| Formula | Symmetry | System | observed | Functional | Remark | Result |
|---|---|---|---|---|---|---|
| Ga4TeSeS2 | - | two-dimensional structure | - | MS2 | - | harmonic mean of the directional hole effective masses 0.223 m₀ |
| silicon-V | - | started as P6/mmm | Si (Fd-3m): refractive index 3.5 (mid-infrared) | PBEsol+D3 | - | power reflection coefficient at 589 nm 69.94 %; refractive index at 589 nm 5.140; 589 nm extinction coefficient 5.541; refractive index at 193 nm 0.400; 193 nm extinction coefficient 2.811 |
| CaCrS2 | P4/nmm | - | - | PET-OMat-S (machine-learned potential) | - | second-order elastic constant C11 -68.45 GPa; second-order elastic constant C12 193.8 GPa; second-order elastic constant C13 30.62 GPa; second-order elastic constant C33 77.29 GPa; second-order elastic constant C44 5.38 GPa |
| Hf2Zr2CN3 | P3m1, No. 156 | -1.5% biaxial strain in the (0001) plane | - | r2SCAN | - | a-axis length 3.135 Å; c-axis length 11.04 Å; volumetric mass density 10.48 g cm⁻³; mean nearest-neighbor separation 2.254 Å; shortest Zr nearest-neighbour distance 2.260 Å; d_max from Zr to its first coordination shell 2.330 Å |
| Pb2BiInS5 | Cmc2_1, No. 36 | - | - | LAK | - | calculated lowest direct band-gap energy E_dir 2.306 eV |
| LaBaO2Br | I4mm, No. 107 | on the lattice of LaPbO2Br | - | HSE06 | - | calculated bandgap 4.57 eV |
| Mg4ZnSSe4 | P1 | - | - | BLYP | - | calculated bandgap 2.72 eV |
| TiMo | C2/m, No. 12 | - | - | optPBE-vdW | - | heat of formation -0.13 eV atom⁻¹ |
| MoSe2 | Pa-3 | - | - | PBEsol | - | second-order elastic constant C44 38.30 GPa; largest atomic spin magnetic moment 1.536 Bohr magnetons; polycrystalline Poisson's ratio ν (Hill average) 0.301; longitudinal sound speed in the polycrystalline material 4.948 km/s; polycrystalline shear wave velocity 2.639 km/s; Debye temperature derived from elastic moduli 324.7 K |
| B2 CoFe | Pm-3m, No. 221 | - | volume 11.66 Å³/atom (diffraction) | PBEsol | - | volume 11.0 Å³ per atom |
| Al4N2AsSb | P-4m2, No. 115 | on the lattice of Ga4N2AsSb | - | HSE06 | - | electronic density of states near the Fermi level (within about 0.2 eV) 0.163 states/eV per atom |
| WMg6 | Fm-3m | - | - | OFR2 | - | electronic density of states near the Fermi level (within about 0.2 eV) 1.116 states/eV per atom |
| LuPd3Au | P-1, No. 2 | - | - | r2SCAN | - | heat of formation -0.68 eV atom⁻¹ |
| SrMgYTaO6 | F-43m | on the lattice of BaMgYTaO6 | - | PBEsol | - | harmonic mean of the directional hole effective masses 1.145 m₀ |
| CdIrF6 | R-3 | on the lattice of HgIrF6 | - | LDA | doubtful: the smearing may have much effect on the result | net spin moment 0.11 μB/atom |
| Hf3WO8 | P-4m2 | - | - | SevenNet-0 (machine-learned potential) | - | volume 11.1 Å³ per atom |